Computed values

We ran DFT (PBE) on FeCoB in Ima2 (-3% biaxial strain in the (001) plane, other dimensions held) and found that its net magnetic moment μ is 0.96 μB per atom.
We ran DFT (PBE) on rhombohedral NiPt in R-3m ([0001] axis strained uniaxially by +2.4%) and found that its net magnetic moment μ is 0.52 μB per atom. In the lab, unstrained Ni0.5Pt0.5 (alloy, Fm-3m) shows a saturation moment per atom of 0.22 μB (average moment per atom).
When α-manganese telluride in P6_3/mmc ((0001) in-plane biaxial strain of -2%) is calculated with hybrid DFT (HSE06), the net magnetic moment μ is 0.00 μB per atom.
We ran DFT (PBEsol) on hexagonal NdAuSn in P6_3mc and found that its net magnetic moment μ is 1.08 μB per atom.
We ran DFT (PBE) on monoclinic Fe2PtPdNi8 in P2/m (under biaxial strain of +3% in the (001) plane, other dimensions fixed) and found that its net magnetic moment μ is 0.98 μB per atom.
When monoclinic MgZnFe2F10 in C2 is calculated with optB88-vdW (remark: not the ground state), the net magnetic moment μ is 0.71 μB per atom.
When orthorhombic VW2NbS8 in Pmm2 (under biaxial strain of +1.6% in the (010) plane, other dimensions fixed) is calculated with r2SCAN+D3(BJ)-ATM, the net magnetic moment μ is 0.15 μB per atom.
We ran hybrid DFT (HSE06) on an isolated sheet of Ge2MoCrTe6 (in-plane εxx = εyy = +2%) and found that its net magnetic moment μ is 0.60 μB per atom.
When tetragonal MgGd2Ge2 in P4/mbm is calculated with DFT (PBE), the net magnetic moment μ is 2.83 μB per atom.
When tetragonal TaVCo2 in P4/mmm (keeping the TaVRu2 lattice) is calculated with DFT (PBEsol), the net magnetic moment μ is 0.24 μB per atom.
When tetragonal LiFeF4 in I4_1/amd (external pressure of 5 GPa) is calculated with DFT (PBE) (remark: not the ground state), the net magnetic moment μ is 0.83 μB per atom.
We ran DFT (r2SCAN) on Cs2Rb2Co2O5 in C2/c and found that its net magnetic moment μ is 0.00 μB per atom.
When monoclinic VSnS4 in C2/m ([001] axis strained uniaxially by +0.8%) is calculated with DFT-LDA, the net magnetic moment μ is 0.00 μB per atom.
When TiAgCoAl in Pmmm (on the lattice of TiRhCoAl) is calculated with DFT-LDA, the net magnetic moment μ is 0.00 μB per atom.
We ran DFT (r2SCAN) on orthorhombic CaZrMn2Co2 in Imm2 ((001) in-plane biaxial strain of +2%) (remark: doubtful: it relaxed to a cell whose proportions differ from the given one's by over 8%) and found that its net magnetic moment μ is 1.33 μB per atom.
We ran DFT (PBE) on orthorhombic FeCoPdAu in Pmmm (strained +4.5% in shear between [001] and [100]) and found that its net magnetic moment μ is 1.29 μB per atom.
When trigonal Mo2NiCo in P3m1 (keeping the Mo2RuCo lattice) is calculated with DFT-LDA, the net magnetic moment μ is 0.21 μB per atom.
When tetragonal TaMoIn6 in P4/mmm is calculated with PBE+rVV10L, the net magnetic moment μ is 0.12 μB per atom.
When hexagonal Nb2MnCo3 in P6_3/mmc is calculated with DFT (r2SCAN), the net magnetic moment μ is 1.05 μB per atom.
When ZrCrN2 in P4/mmm is calculated with DFT-LDA, the net magnetic moment μ is 0.71 μB per atom.
We ran DFT (PBEsol) on tetragonal Fe2CoNi in P4mm ([100] axis strained uniaxially by +0.75%) and found that its net magnetic moment μ is 1.81 μB per atom.
When tetragonal HfCoNiSi2 in I-4m2 ((100) in-plane biaxial strain of +0.75%) is calculated with DFT (PBE), the net magnetic moment μ is 0.15 μB per atom.
When tetragonal PbVO3 in P4mm (magnetic moments reversed on every other (100) plane) is calculated with DFT (r2SCAN), the net magnetic moment μ is 0.00 μB per atom.
When cubic manganese orthosilicate (Mn2SiO4) in Fd-3m is calculated with WC (remark: not the ground state), the net magnetic moment μ is 1.38 μB per atom.